DFT results

- Ti3C2Ge MAX phase, Sn replacing Ge (Sn_{Ge}), site fraction 1/8: PBEsol density of states within about 0.4 eV of the Fermi level 0.301 states/eV per atom
- Pb5Se3Te2 in C2/m: PBEsol shortest distance between two atoms 3.038 Å
- MgIn2HfO6 in P-3m1, no. 164, Bi replacing Mg (Bi_{Mg}), site fraction 1/4: r2SCAN lattice constant a 3.506 Å, lattice constant c 12.24 Å, mean distance from the doped site to its 6 nearest neighbours 2.415 Å, change in volume per atom 2.853 %
- SiGeN2O in Cc, no. 9: PBE mean electronic relative permittivity 3.715, long-wavelength refractive index (mean over directions) 1.927
- BaAu2O4 in I41/a: PBE (remark: doubtful) formation energy -1.09 eV/atom
- WZ InP (10-10) surface, thickness t = 10.9 Å: HSE06@PBE computed smallest direct gap 1.536 eV [observed: InP (P63mc): band gap = 1.42 eV (nanostructure, 300 K, photoluminescence)]
- ferrite (Fe), (111)-oriented surface, thickness t = 10.6 Å: PBEsol work function 4.02 eV [observed: work function = 4.81 eV (bcc, single crystal, (111) face, photoemission)]
- In in Im-3m, no. 229, substitutional Pb dopant (Pb_{In}), site fraction 1/32: vdW-DF-cx (remark: doubtful) density of states within about 0.4 eV of the Fermi level 0.567 states/eV per atom
- HfNbW4Zr2Si8 in Pm, no. 6: r2SCAN volume 15.5 Å³/atom
- AuGa (001) surface in Pnma, no. 62, thickness t = 12.6 Å: r2SCAN surface energy 0.96 J/m2
- ordered Sb2Te2.5Se0.5 in Cm, no. 8: r2SCAN (remark: doubtful: it includes the strain energy of another functional's geometry) formation energy -0.13 eV/atom
- In3PAsSb in Imm2, (010) surface, 10.9 Å film: PBE ionization potential 4.64 eV